Computed values

At the r2SCAN fit to orders, Monte Carlo level, Ba1 F6 Ni2 in Fm$\bar{3}$m (transition: Néel) shows a Néel temperature from energy mapping of 315 K.
According to r2SCAN fit to orders, Monte Carlo, Fe1 Na1 S2 in P2$_{1}$/c (transition: Néel) has a Néel temperature from energy mapping of 1031 K.
At the r2SCAN+U fit to orders, Monte Carlo level, Co1 F4 Li1 in Pnc2 (transition: Néel) shows a Néel temperature from energy mapping of 103 K. In the lab, Co1 F4 Li1 (P21/c) shows a Néel temperature of 150 K (by neutron diffraction, on a powder).
At the r2SCAN+U fit to orders, Monte Carlo level, C1 Fe1 O3 in C2/c shows a Néel temperature from energy mapping of 17 K. In experiments on C1 Fe1 O3 (siderite, R-3c), the Néel temperature is 38 K.